DFT results

| Crystal | Space group | System | expt. | Functional | Remark | Top optical phonon [cm⁻¹] |
|---|---|---|---|---|---|---|
| ordered Cd0.2Zn0.8Se0.8Te0.2 | R3m, No. 160 | at a pressure of 1 GPa | - | PBEsol | without LO-TO splitting | 233 |
| FrRbAg2Te2 | P-3m1, No. 164 | cell parameters taken from FrKAg2Te2 | - | PET-MAD-S 1.6 (machine-learned potential) | without LO-TO splitting | 130 |
| PbZn3SSe3 | Cm, No. 8 | - | - | PBEsol | without LO-TO splitting | 328 |
| NbMo | C2/m, No. 12 | - | - | MACE-MPA-0 (machine-learned potential) | without LO-TO splitting | 233 |
| gamma-TiAl | - | -1% [001] uniaxial strain | - | HISS | without LO-TO splitting | 314 |
| HfPdAgIn | F-43m, No. 216 | - | - | PBEsol | without LO-TO splitting | 147 |
| FePtCoNi5 | P4/mmm, No. 123 | - | - | r²SCAN | without LO-TO splitting | 279 |
| open-framework Si (Si24) | Cmcm, No. 63 | -1.6% [010] uniaxial strain | unstrained Si (Fd-3m): highest zone-centre phonon 521 cm⁻¹ (at room temperature, by Raman spectroscopy) | BEEF-vdW | without LO-TO splitting | 536 |
| NaGeCl3 | R3c | +0.75% biaxial strain in the (0001) plane | - | r²SCAN | without LO-TO splitting | 310 |
| Nb5Mo3 | Cmmm, No. 65 | - | - | PBEsol | without LO-TO splitting | 263 |
| BeZn4S3Te2 | R3m, No. 160 | (10-10) plane strained biaxially by -2% | - | PET-OMat-S (machine-learned potential) | without LO-TO splitting | 508 |
| Al6BP7 | R3m | - | - | PBEsol | without LO-TO splitting | 704 |
| PtNbSe4 | P2/m, No. 10 | - | - | GFN1-xTB (tight binding) | without LO-TO splitting | 207 |
| YAg2Zn2 | I4/mmm, No. 139 | - | - | HSE06 | without LO-TO splitting | 223 |
| InSb-I | - | (111) plane strained biaxially by +4.5% | unstrained InSb (zincblende, F-43m): highest zone-centre phonon 179.6 cm⁻¹ (300 K, polarized micro-Raman) | r²SCAN | without LO-TO splitting | 167 |
| CsCuSe | Cmcm, No. 63 | - | - | AM05 | doubtful: it relaxed to a cell whose proportions differ from the given one's by over 8%; without LO-TO splitting | 338 |